First-principles data

According to PET-OMat (a learned potential that was trained on PBE), at its own relaxed structure and not DFT's, PrPt (space group Pnma) has a mean atomic volume of 24.8 Å³/atom.
When Mn2Mo3O8 (P63mc) is measured, the volume is 11.50 Å³/atom (diffraction). At the B3LYP level, Mn2Mo3O8 (space group P6_3mc) shows a mean atomic volume of 11.7 Å³/atom.
Experiment gives Mn15Si26 (I-42d) a volume of 12.18 Å³/atom (diffraction). According to PBE0, Nowotny chimney-ladder Mn15Si26 has a mean atomic volume of 12.3 Å³/atom.
In the lab, Li2SO4·H2O (P21) shows a refractive index of 1.4863 (at 589 nm, greatest principal value) and a size of the birefringence of 0.024 (single crystal, at 1064 nm). According to r2SCAN with independent particles and HSE06's gap, at long wavelengths, Li2SO4·H2O (space group P2_1) (geometry optimized with r2SCAN) has a refraction index of 1.50 and a birefringence of 0.0185.
According to AM05, NaMgF3 (space group Pnma) has a calculated Eg (direct) of 6.88 eV.
Measurements on CdS (P63mc) find a volume of 25.12 Å³/atom (diffraction). At the rev-vdW-DF2 level, wurtzite CdS (space group P63mc) shows a mean atomic volume of 25.4 Å³/atom.
When La3Si2 (P4/mbm) is measured, a = 7.87, c = 4.5 Å. According to DFT-r2SCAN, La3Si2 (space group P4/mbm) has a cell length a of 7.954 Å and a lattice parameter c of 4.471 Å.
Experimentally, ZnTe (F-43m) has a band gap of 2.26 eV. According to HSE06 with spin-orbit coupling, ZnTe (after r2SCAN+rVV10 structural relaxation) has a calculated electronic band gap of 2.01 eV.